With TM, we obtain for chalcopyrite LiInS2 (space group I-42d) a calculated min. direct gap of 2.428 eV. Experiment gives LiInS2 (orthorhombic, Pna21) a band gap of 3.57 eV (direct). With HSE06, we obtain for In3 Li1 P2 Se2 (space group #115) a calculated min. direct gap of 1.757 eV. With DSH, we obtain for Bi1 Ca1 I1 O2 (space group #107) (on the lattice of PbBiO2I) a calculated min. direct gap of 3.426 eV and a median ħω of optical transitions of 7.501 eV. Calculations on BaAu2PbTe4 (space group I222) with HSE06 yield a calculated min. direct gap of 0.166 eV, an isotropic shear modulus μ (Hill approximation) of 7.97 GPa, an aggregate Young's modulus Y (VRH) of 21.06 GPa, a Hill-averaged Poisson ratio of 0.322, a polycrystalline P-wave velocity of 2.057 km/s and a polycrystalline transverse sound velocity of 1.054 km/s. With DSH, we obtain for rhombohedral double perovskite Ba₂BiTaO₆ (at 5 GPa) a calculated min. direct gap of 4.224 eV. Experimentally, Ba2BiTaO6 (R-3) has a band gap of 3.2 eV (film, 40 nm, optical absorption). Calculations on F6 Zn1 Zr1 (space group #148) (+1.6% uniaxial strain along [0001], other dimensions held) with HSE06 yield a calculated min. direct gap of 8.788 eV. With PBEsol0, we obtain for Mg1 Se2 Te2 Zn3 (space group #156) (-3.6% biaxial strain in the (0001) plane) a calculated min. direct gap of 2.091 eV. Calculations on Ba2 Hf1 S4 (space group #139) (-0.75% biaxial strain in the (001) plane) with LDA yield a calculated min. direct gap of 0.629 eV. Calculations on Al1 N4 Sc2 Y1 (space group #65) (+2.4% biaxial strain in the (010) plane) with HSE06 yield a calculated min. direct gap of 1.271 eV. With optB86b-vdW, we obtain for Ga2AlSbTe3 (space group Cm) (on the lattice of Ga2AlAsTe3) a calculated min. direct gap of 0.242 eV. With mBJ, we obtain for La1 O6 Pb1 Sb1 (space group #149) a calculated min. direct gap of 3.505 eV. Calculations on Cd1 S1 (space group #136) with HSE06 yield a calculated min. direct gap of 2.008 eV. In experiments on Cd1 S1 (P63mc), the band gap is 2.42 eV. Calculations on Ag2 Pb1 S4 Zn1 (space group #82) with HISS yield a calculated min. direct gap of 1.362 eV and a harmonic average of the effective mass of holes over crystal directions of 0.397 m0. With HSE06, we obtain for Cu4 S6 Si1 Sn1 (space group #8) (-1.2% biaxial strain in the (001) plane) a calculated min. direct gap of 1.550 eV, an E_strained − E_unstrained of 2.375 meV per atom and a mean biaxial stress (tension positive) of -1.660 GPa. Measurements on unstrained Cu2Sn0.5Si0.5S3 (alloy, Cc) find a band gap of 1.4 eV. With BLYP, we obtain for weberite-type La₃TaO₇ (space group #63) a calculated min. direct gap of 3.675 eV. In the lab, La3TaO7 (Cmcm) shows a band gap of 4.6 eV (orthorhombic weberite). Calculations on ordered In₀.₇₅Al₀.₂₅Sb (space group #160) with MS-PBEl (remark: doubtful: the gap is so narrow that the bands may be crossed or inverted) yield a calculated min. direct gap of 0.062 eV.